Computed values

Crystal & Symmetry & System & measured & Method & Remark & Result \\
\hline
BaSi2 & P6/mmm & - & a = 4.39, c = 4.83 Å (diffraction) & GGA-PBEsol & - & cell parameter a 4.093 Å; unit-cell edge length c 5.004 Å \\
S3 Sb2 & C2/m & - & S3 Sb2 (Pnma): volume = 24.37 Å³/atom (diffraction) & DFT-LDA & - & cell volume per atom 23 A^3/atom \\
CaAl$_2$Si$_2$ (calcium aluminum silicide) & P$\bar{3}$m1 & (11$\bar{2}$0) surface, 6.2 Å thick & bulk CaAl2Si2 (CaAl2Si2 type, P-3m1): band gap = 0 eV (a metal, no gap) & r²SCAN & - & calculated E$_g$ 0.0 eV \\
H2 O6 V2 Zr1 & P$\bar{3}$m1 & ultrathin sheet, thickness 1 layer & - & PBE+D3(BJ) & - & energy of cleavage 0.3 J/m^2 \\
AuAlS$_3$ (gold aluminum sulfide) & Cc & - & - & HSE06@PBE & - & calculated E$_g$ 1.0 eV \\
Ge1 Si1 Ti1 & F222 & - & - & GGA-PBEsol & - & calculated E$_g$ 0.0 eV \\
KRbSr$_2$Cl$_6$ (potassium rubidium strontium chloride) & Cmmm & - & - & GGA-PBE & - & polycrystalline shear modulus in the Voigt-Reuss-Hill approximation 9.08 GPa; Young's modulus E in the Hill approximation 23.72 GPa; maximum zone-centre phonon frequency ω$_{max}$ of the modelled cell 224.4 cm^-1; ν$_H$ 0.306; longitudinal sound velocity v$_l$ (polycrystalline) 3.634 km s⁻¹; S-wave velocity of the polycrystalline material 1.921 km s⁻¹ \\
TaWMo & - & (100) film, about 8 Å thick (on the ordered crystal's own axes) & - & r²SCAN & - & calculated E$_g$ 0.0 eV \\
Mn$_3$Ge (manganese germanide) & P6$_3$/mmc & - & - & GGA-PBEsol & - & ΔE$_f$ -0.1 eV per atom \\
Hg5Se4Te & I-4m2 & (100) surface, 8.8 Å film & - & HSE & - & calculated E$_g$ 1.2 eV \\
Cs2AgCuO2 & C2/m & (010) surface, 8.9 Å film & - & GGA-PBE & - & EA 1.8 eV \\
Sr4ZrTiMn2O12 & I4/mmm & - & - & GGA-PBEsol & not the ground state; doubtful & electronic DOS in a window of about ±0.4 eV centered on the Fermi energy 0.130 states/eV per atom; spin polarisation near the Fermi level 83.23 % \\
SrCaN (strontium calcium nitride) & P2/m & - & - & AM05 & - & electronic DOS in a window of about ±0.2 eV centered on the Fermi energy 0.275 states/eV per atom \\
YSc$_5$N$_6$ (yttrium scandium nitride) & P2/m & - & - & BLYP & - & calculated HOMO-LUMO energy gap ΔE$_{HL}$ 0.114 eV \\
6R-TaS2 & R3m & neutral S vacancy (site 2 of 4), 24-atom cell, Ta-rich & - & r2SCAN+rVV10 & - & E$_f$ 1.2 eV \\
Cd4 S3 Se1 & P$\bar{4}$3m & - & - & PET-OMAD-S (machine-learned potential) & - & cell volume per atom 26 A^3/atom \\